Simulation summary

## HfTi4N5 (R-3m)
DFT (PBEsol) results
V/N: 9.7 A^3/atom

## AlGa₂As₃ (P3m1), (0001) plane strained biaxially by +1.6%
DFT (PBE) results
V/N: 24.3 A^3/atom

## MoTiN (I-4m2), (001) plane strained biaxially by -0.8%
DFT (PBE) results
V/N: 12.0 A^3/atom

## beta-gallium oxide
GFN1-xTB (tight binding) results
V/N: 11.2 A^3/atom
experimental value: volume = 10.44 Å³/atom (273 K, diffraction)